DFT results

At the DFT (r2SCAN) level, Sn4Si (I41/a) shows a volume of 31.8 Å³/atom.
According to DFT (r2SCAN), Sc2WN4 (No. 70) has a volume of 12.9 Å³/atom.
According to DFT (r2SCAN), GaAlO3 (R3c) has a volume of 9.0 Å³/atom.
According to r²SCAN+rVV10, Cu5TeS4 (No. 164) has a volume of 18.0 Å³/atom.
According to DFT (r2SCAN), D019 Fe3Sn (No. 194) has a volume of 14.2 Å³/atom. In the lab, it shows a volume of 13.98 Å³/atom (diffraction).
According to DFT (r2SCAN), NaRuO(SO4) (No. 15) has a volume of 11.6 Å³/atom.
According to DFT (r2SCAN), RbBH4 (No. 137) has a volume of 13.8 Å³/atom.
At the r²SCAN+U level, ZrTiO3 (No. 29) shows a volume of 11.8 Å³/atom.
According to DFT (r2SCAN), YZn2MoO6 (R-3m) has a volume of 11.8 Å³/atom.
According to DFT (r2SCAN), AlHf2O3 (P63/mmc) has a volume of 12.8 Å³/atom.
At the r²SCAN+U level, Mg2MnAl2V3O2(PO4)4(OH)F (No. 1) shows a volume of 12.0 Å³/atom.
At the DFT (r2SCAN) level, Cu2Hf2O5 (C2/c) shows a volume of 13.4 Å³/atom.
According to DFT (r2SCAN), Hf2Zr2Mn6InGa (No. 166) has a volume of 17.3 Å³/atom.
At the DFT (r2SCAN) level, YSc2O4 (No. 6) shows a volume of 11.6 Å³/atom.
At the r²SCAN+rVV10 level, ZnSnWSe5 (No. 1) shows a volume of 23.7 Å³/atom.
At the DFT (r2SCAN) level, Zr3Pt4Sb4 (P-43m) shows a volume of 23.3 Å³/atom.
At the r²SCAN+rVV10 level, HfSiF8 (No. 29) shows a volume of 12.6 Å³/atom.
According to r²SCAN+U+rVV10, CuZn9O10 (P1) has a volume of 11.7 Å³/atom.
According to r²SCAN+U, NiFe3O5F (P2) has a volume of 10.3 Å³/atom.
According to r²SCAN+U, CuMoO4-III has a volume of 11.2 Å³/atom. When CuMoO4 (P-1) is measured, the volume is 11.13 Å³/atom (diffraction).
At the r²SCAN+U level, orthorhombic LaTiO3 (Pnma) shows a volume of 12.6 Å³/atom. In the lab, it shows a volume of 12.52 Å³/atom (diffraction).
At the r²SCAN+rVV10 level, Ag2TaSbO6 (No. 4) shows a volume of 13.6 Å³/atom.
According to r²SCAN+rVV10, GeSiSe4 (No. 2) has a volume of 26.9 Å³/atom.
According to DFT (r2SCAN), Co2BeGe (No. 187) has a volume of 10.9 Å³/atom.